Simulation summary

Ge3Si3N8 [P-6]
functional: PBEsol
minimum optical phonon frequency ω_min at the Γ point (imaginary modes negative): 135.9 cm^-1
⟨ε_∞⟩: 4.725
directionally averaged long-wavelength refractive index: 2.174
n_e − n_o: 0.016

MnI2, two-dimensional crystal, +1% uniaxial strain along the shortest lattice vector
functional: SevenNet-l3i5 (machine-learned potential)
total energy per atom referenced to zero strain: 0.238 meV per atom
uniaxial stress (tension positive): 0.155 N/m

wurtzite GaSb, external pressure of 0.5 GPa
functional: MACE-MPA-0 (machine-learned potential)
compression modulus: 52 GPa
measured: GaSb (zincblende, F-43m) at ambient pressure: bulk modulus 56.9 GPa (elastic constants)

AlMn [Pm-3m]
functional: PBEsol
remark: not the ground state; doubtful
N(E) within ~0.4 eV of E_F: 1.787 states/eV per atom

Al2YLuO6 [Pm]
functional: MACE-MPA-0 (machine-learned potential)
formation energy per atom: -3.40 eV atom⁻¹

NiAl [P-6m2]
functional: PBEsol
N(E) within ~0.2 eV of E_F: 0.367 states/eV per atom
average Fermi velocity: 6.419 10⁵ m/s

HfSi2O6 [C222]
functional: PBE
formation energy per atom: -2.86 eV atom⁻¹

HfTiO4 [P21/m], on the lattice of HfZrO4
functional: PBE
directionally averaged hole effective mass (harmonic mean): 1.721 m₀

LiLaW2O8 [I-4]
functional: mBJ
remark: doubtful
electron effective mass: 3.62 m₀

MgCr4O8 [F-43m], no spin
functional: LAK
remark: doubtful
N(E) within ~0.4 eV of E_F: 0.562 states/eV per atom

α-NiS [P63/mmc]
functional: r2SCAN
remark: without LO-TO splitting
top zone-centre optical mode: 294 cm^-1
measured: NiS (R3m): highest zone-centre phonon 370 cm⁻¹ (Raman)

A15 Nb3Pt [Pm-3n]
functional: optB88-vdW
N(E) within ~0.2 eV of E_F: 1.255 states/eV per atom

B2NP [R3m], biaxially strained by -0.8% in the (11-20) plane
functional: GFN1-xTB (tight binding)
volume per atom: 8.9 A^3/atom

HfSnS2Se2 [P3m1], -2.4% biaxial strain in the (0001) plane
functional: PBE0
theoretical lowest direct band-gap energy E_dir: 2.555 eV

rutile SnO2, biaxially strained by -2% in the (110) plane
functional: r2SCAN
total energy per atom referenced to zero strain: 17.64 meV per atom
average in-plane normal stress (+ tensile, − compressive): -12.20 GPa

MgZnTe2 [P3m1], biaxially strained by -2.4% in the (0001) plane
functional: LDA
volume per atom: 29.4 A^3/atom